{"compound": "Pd2Au", "space_group": "I4/mmm", "method": "HSE06 hybrid DFT", "theoretical band gap [eV]": 0.0}
{"compound": "AlAsSe3", "space_group": "C2/m", "method": "AFQMC", "cohesive energy [eV per atom]": 3.372}
{"compound": "CsAuO2", "space_group": "C2/m", "method": "HSE06 hybrid DFT", "ρ_calc [g/cm³]": 7.130, "nearest-neighbor distance averaged over all atoms [angstrom]": 2.280, "unit-cell edge length a [angstrom]": 8.740, "lattice parameter b [angstrom]": 3.168, "unit cell dimension c [angstrom]": 7.590, "β (conventional cell) [degrees]": 126.7}
{"compound": "Ga2TeSSe", "space_group": "Cc", "method": "r2SCAN meta-GGA", "directionally averaged hole effective mass (harmonic mean) [m₀]": 0.503, "max. Γ phonon freq. (computed cell) [cm⁻¹]": 353.4}
{"compound": "Ba2BiTaO6", "space_group": "R-3", "system": "-1% biaxial strain parallel to (10-10)", "method": "r2SCAN meta-GGA", "remark": "doubtful: the cells may differ in a second way, such as a distortion that only some of them made, so their differences needn't come from the stated change", "theoretical smallest direct gap [eV]": 2.787, "experiment": "Ba2BiTaO6 (R-3): band gap 3.2 eV (film, 40 nm, optical absorption)"}
{"compound": "HPbSeCl", "space_group": "C2/m", "system": "+3% (001) biaxial strain, out-of-plane dimension fixed", "method": "r2SCAN+rVV10", "remark": "without LO-TO splitting", "maximum zone-center phonon frequency (no LO-TO splitting) [cm⁻¹]": 2382}
{"compound": "Y3Co2Zn", "space_group": "P4/mmm", "method": "r2SCAN+rVV10", "electronic density of states near the Fermi level (within about 0.2 eV) [states/eV per atom]": 0.640, "spin polarization P close to the Fermi level [%]": 10.87, "largest atomic spin magnetic moment [μB]": 1.393}
{"compound": "Y4GaSi3", "space_group": "Cm", "method": "MS1", "E_form [eV per atom]": -0.8}
{"compound": "ordered Rb0.75Na0.25I", "space_group": "Cmmm", "method": "PET-OMat-S (machine-learned potential)", "V/N [A^3/atom]": 48}
{"compound": "Ti4ZnInN2", "space_group": "P-6m2", "system": "uniaxial strain ∥ [1-100]: -3%", "method": "DFT (PBEsol)", "lowest ω_opt(Γ) (< 0 if imaginary) [cm⁻¹]": 78.10}
{"compound": "NiCu", "space_group": "Pm-3m", "method": "DFT (PBEsol)", "electronic density of states near the Fermi level (within about 0.2 eV) [states/eV per atom]": 1.719, "mean carrier speed at the Fermi energy [10⁵ m/s]": 1.810, "spin polarization P close to the Fermi level [%]": -34.33, "largest atomic spin magnetic moment [μB]": 0.149}
{"compound": "monoclinic Ga2S3", "space_group": "Cc", "system": "-1% uniaxial strain along [010]", "method": "PET-OMat-S (machine-learned potential)", "ΔE vs. the undeformed cell [meV/atom]": 0.321, "σ (uniaxial, tension positive) [GPa]": -0.483}